Computed values

PSn2 in I4_1/amd, (001) plane strained biaxially by +2.25% / DFT-PBEsol / average DOS within approximately ±0.2 eV of the Fermi level: 0.391 states/eV per atom / strain energy Es: 8.146 meV per atom / average in-plane normal stress (+ tensile, − compressive): 2.530 GPa
scandium orthoniobate (ScNbO4) in P-4m2, under an applied pressure of 12 GPa / PW91 / calculated minimum direct energy gap: 2.323 eV [experiment: ScNbO4 (monoclinic wolframite-type, P2/c) at ambient pressure: band gap = 4.8 eV (powder, UV-vis diffuse reflectance)]